Computed values

formula & space group & case & measured & method & remark & result \\
\hline
Sn₂CGe & Pm, No. 6 & - & - & rev-vdW-DF2 & doubtful & electronic DOS in a window of about ±0.2 eV centered on the Fermi energy 0.362 states/eV per atom \\
BaSrFeBiO₆ & F4̄3m, No. 216 & pressure: 2 GPa & - & PBEsol & not the ground state; doubtful & electronic DOS in a window of about ±0.2 eV centered on the Fermi energy 0.146 states/eV per atom; electron spin polarization in an energy window around E_F -81.18 % \\
rutile-type vanadium(II) fluoride & - & under biaxial strain of +0.5% in the (001) plane & - & HSE03 & - & calculated VBM–CBM gap 2.74 eV \\
galena (lead sulfide) & - & - & highest zone-centre phonon 65 cm⁻¹ (at 300 K) & PBE+SOC & without LO-TO splitting & highest-frequency Γ mode without LO–TO splitting 46 cm⁻¹ \\
ZrTa5C6 & P-3m1 & -1% biaxial strain in the (0001) plane & - & r2SCAN & - & calculated VBM–CBM gap 0.00 eV \\
Tl8TeS3Se4 & P3m1 & on the lattice of In8TeS3Se4 & - & PBE+D3(BJ) & - & calculated VBM–CBM gap 0.00 eV \\
FePtNi₂ & Pmm2, No. 25 & uniaxial strain ε = +1.5% along [100] & - & PW91 & - & net spin moment 1.18 μB per atom \\
SrLa₂P₂Cl₂ & Cc, No. 9 & - & - & PET-MAD-S 1.6 (machine-learned potential) & - & lowest q = 0 optical phonon frequency ν_opt (minus sign if imaginary) 51.76 cm⁻¹ \\
tin triphosphide & R3̄m, No. 166 & pressure: 4 GPa & SnP3 (R-3m) at ambient pressure: volume 20.65 Å³/atom (diffraction) & PET-MAD-S 1.6 (machine-learned potential) & - & atomic volume 19.5 Å³/atom \\
GeSb₂Se₂Te₂ & - & 2D sheet & - & HSE06@PBE & doubtful: the step to a band edge, which was taken from another method's bands, may not hold here & calculated min. direct gap 0.502 eV \\
YInGaSb₃ & C2/m, No. 12 & - & - & HSE03 & - & calculated VBM–CBM gap 0.00 eV \\
SiO2 & P6222 & +1% uniaxial strain along [11-20] & unstrained SiO2 (P6222): volume 13.23 Å³/atom (diffraction) & PBE & - & atomic volume 14.1 Å³/atom \\
hafnium disilicide & Immm, No. 71 & - & HfSi2 (Cmcm): volume 16.23 Å³/atom (diffraction) & SevenNet-l3i5 (machine-learned potential) & doubtful: it relaxed to a cell whose proportions differ from the given one's by over 8% & atomic volume 15.8 Å³/atom \\
YCo₅ & P6/mmm, No. 191 & - & saturation moment per atom 1.333 μB (4 K, saturation magnetisation) & RPBE & - & net spin moment 1.18 μB per atom \\
TaW₄Nb₃ & Cmmm, No. 65 & - & - & r2SCAN & - & unit cell dimension a 3.218 Å; cell parameter along the b axis 4.571 Å; c-axis length 18.32 Å; ρ 14.72 g/cm3; average distance from each atom to its closest neighbor 2.751 Å; min. Ta–1NN distance 2.795 Å \\
indium monotelluride & R3m, No. 160 & - & InTe (I4/mcm): band gap 0.22 eV (polycrystal, optical absorption) & PBE+rVV10L & - & calculated min. direct gap 0.212 eV \\
CaAl₂ZrO₆ & P4/mmm, No. 123 & - & - & PBEsol & - & B_0 208 GPa \\
nickel monosilicide & Pmmn, No. 59 & - & - & r2SCAN & - & lowest q = 0 optical phonon frequency ν_opt (minus sign if imaginary) 180.8 cm⁻¹ \\
potassium nickel trifluoride & I4/mcm, No. 140 & - & KNiF3 (cubic perovskite, Pm-3m): band gap 6.2 eV (approximate value) & HSE06 & not the ground state & calculated VBM–CBM gap 5.18 eV \\
PtNi₅ & Cmmm, No. 65 & uniaxial strain ε = -1% along [001] & - & MEAM (force field) & - & atomic volume 11.6 Å³/atom \\
In₂GaAlAs₄ & R3m, No. 160 & -2.25% axial strain along [0001] at fixed cross-section & - & LDA & doubtful: the gap is so narrow that the bands may be crossed or inverted & calculated VBM–CBM gap 0.03 eV \\
AlB₂N₃ & P6̄m2, No. 187 & pressure: 2 GPa & - & PBE+D3(BJ) & - & calculated VBM–CBM gap 0.00 eV \\
NaLiFe₂P₂ & P4mm, No. 99 & - & - & MACE-MPA-0 (machine-learned potential) & - & formation energy -0.57 eV atom⁻¹ \\
LiNbO3-type magnesium metasilicate & - & -2.4% axial strain along [11̄00] at fixed cross-section & unstrained MgSiO3 (R-3): highest zone-centre phonon 802 cm⁻¹ (powder, 293 K, Raman spectroscopy) & PBEsol & without LO-TO splitting & highest-frequency Γ mode without LO–TO splitting 859 cm⁻¹ \\
GaTeCl & - & 2D sheet & - & r2SCAN & - & electron affinity 4.16 eV \\
PbCdSe₂ & P6̄m2, No. 187 & - & - & PBE+D3(BJ) & - & formation energy -0.25 eV atom⁻¹ \\
Cd₄Pd₃AuPb₄ & C222, No. 21 & - & - & r2SCAN & - & calculated VBM–CBM gap 0.00 eV \\
RuCoPtSi₆ & Imm2, No. 44 & - & - & r2SCAN & doubtful: it relaxed to a cell whose proportions differ from the given one's by over 8% & electronic DOS in a window of about ±0.2 eV centered on the Fermi energy 0.182 states/eV per atom \\
chromium disilicide & P6₄22, No. 181 & uniaxial strain ε = +2.4% along [0001] & - & PET-MAD-S 1.6 (machine-learned potential) & - & lowest q = 0 optical phonon frequency ν_opt (minus sign if imaginary) 211.1 cm⁻¹ \\
Cd2AsBr & P3m1 & +0.5% biaxial strain in the (0001) plane & - & MACE-MPA-0+D3(BJ) (machine-learned potential) & - & E(ε) − E(0) 0.354 meV per atom; mean in-plane normal stress in the tension-positive convention 0.357 GPa \\
TiO2 & P63/mmc & - & TiO2 (P42/mnm): volume 10.39 Å³/atom (diffraction) & SevenNet-l3i5 (machine-learned potential) & - & atomic volume 24.8 Å³/atom \\
Pb2TiSnO6 & P4/mmm & - & - & PBE & - & directionally averaged hole effective mass (harmonic mean) 0.453 m₀ \\